Q: What does DFT-r2SCAN give for tetragonal Cu₄Zn₈Sn (space group I4/mmm, tetragonal)?
A: The nearest neighbours (Cu–Zn) is 2.50 Å and the nearest neighbours (Zn–Sn) is 2.98 Å.

Q: What does DFT-r2SCAN give for hexagonal Sm₃CuGeS₇ (space group P6₃, hexagonal)?
A: The volume is 21.3 Å³ per atom.

Q: What does DFT-r2SCAN give for LaVNiP2 (space group I-4m2)?
A: The states at the Fermi level is 0.31 per eV per atom.

Task: estimate the DFT-HSE06 result for monoclinic TlMnInBr₄ (space group P2₁/m, monoclinic).
Answer: sizes of the largest moments within atomic spheres (Mn) 4.39 μB

Task: estimate the r2SCAN+rVV10 result for RbS2 (space group I-42d).
Answer: mean Bader charge (Rb) 0.82 e and mean Bader charge (S) -0.41 e

Task: estimate the DFT-r2SCAN result for Sc6CrS8 (space group I4/mmm).
Answer: shear modulus 59.6 GPa, Young's modulus 148 GPa, Poisson ratio 0.24, density 3.45 g/cm³, hydrostatic bulk modulus 93.7 GPa and universal anisotropy index 0.64

Q: What does r2SCAN+rVV10 give for tetragonal AgInCl₄ (space group P4̄2c, tetragonal)?
A: The volume is 28.5 Å³ per atom.

Q: What does DFT-HSE06 give for triclinic FeGe₄P₄ (space group P1, triclinic)?
A: The calculated least direct gap is 1.87 eV and the calculated band gap with spin-orbit coupling is 1.68 eV.

Task: estimate the r2SCAN+rVV10 result for cubic Rb₃NbPo₄ (space group I4̄3m, cubic).
Answer: formation energy -0.71 eV per atom

Q: What does DFT-r2SCAN give for rhombohedral CaTa₄Se₈ (space group R3̄m, rhombohedral)?
A: The resistivity times mean free path along worst axis is 123 ×10⁻¹⁶ Ω m².

In the lab, Fe(IO3)3 (P63) shows a bulk modulus of 55 GPa (synchrotron powder X-ray diffraction).
Task: estimate the DFT-r2SCAN result for Fe(IO3)3 (space group P63).
Answer: bulk modulus 34 GPa

In the lab, NaLiCO3 (P1) shows a volume of 10.78 Å³/atom (295 K, diffraction).
Q: What does DFT-r2SCAN give for triclinic lithium sodium carbonate (space group P1, triclinic)?
A: The volume is 10.7 Å³ per atom.

In the lab, MnTe (P63/mmc) shows a density of 6 g/cm³ (hexagonal, 298 K) and a bulk modulus of 54 GPa. In the lab, MnTe (F-43m) shows a Young's modulus of 34 GPa (film, nanoindentation on the).
Q: What does DFT-r2SCAN give for hexagonal manganese(II) telluride?
A: The shear modulus is 25.0 GPa, the Young's modulus is 65.0 GPa, the Poisson ratio is 0.30, the density is 6.19 g/cm³, the hydrostatic bulk modulus is 54.1 GPa and the universal anisotropy index is 0.03.

Task: estimate the DFT-r2SCAN result for orthorhombic Y₆Ag₅Bi (space group Immm, orthorhombic).
Answer: states at Fermi level with spin-orbit coupling 0.69 per eV per atom

Task: estimate the r2SCAN+rVV10 result for rhombohedral TlPaBr₆ (space group R3̄, rhombohedral).
Answer: mean Bader charge (Tl) 0.74 e, mean Bader charge (Pa) 2.43 e and mean Bader charge (Br) -0.53 e

Q: What does DFT-r2SCAN give for tetragonal SrZn₂Ga₂ (space group I4/mmm, tetragonal)?
A: The width of hyperbolic range is 0.00 eV and the mean interband ε2 from 800 to 2500 nm is 23.

Task: estimate the r2SCAN+U result for orthorhombic NaMnAsO₄ (space group Pnma, orthorhombic).
Answer: field gradient Vzz (Na) 1.18 ×10²¹ V/m², field gradient's asymmetry (Na) 0.36, quadrupole coupling size (Na) 2.97 MHz, highest NQR line (Na) 1.52 MHz, field gradient Vzz (Mn) 4.12 ×10²¹ V/m² and field gradient's asymmetry (Mn) 0.21

Q: What does DFT-HSE06 give for trigonal NaSrVF₆ (space group P312, trigonal)?
A: The calculated band gap is 3.73 eV.

Task: estimate the DFT-r2SCAN result for Ti2NbMo (space group C2/m).
Answer: quadrupole coupling size (Mo) 2.15 MHz and highest NQR line (Mo) 0.576 MHz

Task: estimate the DFT-r2SCAN result for orthorhombic YPb₂ (space group Cmcm, orthorhombic).
Answer: plasma frequency 5.16 eV, rms Fermi velocity 8.08 ×10⁵ m/s, resistivity times mean free path 16.0 ×10⁻¹⁶ Ω m², lowest plasma frequency 4.40 eV, highest plasma frequency 6.08 eV and resistivity times mean free path along best axis 12.1 ×10⁻¹⁶ Ω m²

Q: What does DFT-r2SCAN give for tetragonal ZrPt₆Cd (space group P4/mmm, tetragonal)?
A: The mean interband ε2 from 800 to 2500 nm is 33.

Task: estimate the DFT-r2SCAN result for monoclinic europium aluminum borate (space group C2, monoclinic).
Answer: gap slope with pressure 18.0 meV/GPa, calculated gap slope with log volume -3.38 eV, calculated least direct gap slope with log volume -3.65 eV, log moment slope with log volume 0.20 and hydrostatic bulk modulus 188 GPa

Task: estimate the r2SCAN+rVV10 result for Bi2AlS4Br (space group C2/m).
Answer: hole density of states mass 1.7 m_e, effective density of valence states at 300 K 5.4e+19 per cm³ and distance to the next valence band 0.24 eV

Q: What does DFT-r2SCAN give for orthorhombic Pt₆CuAl₅ (space group Immm, orthorhombic)?
A: The interband ε2 (0.5 eV) is 107, the interband ε2 (0.75 eV) is 52, the interband ε2 (1 eV) is 27, the interband ε2 (1.25 eV) is 15, the interband ε2 (1.5 eV) is 11 and the interband ε2 (2 eV) is 8.6.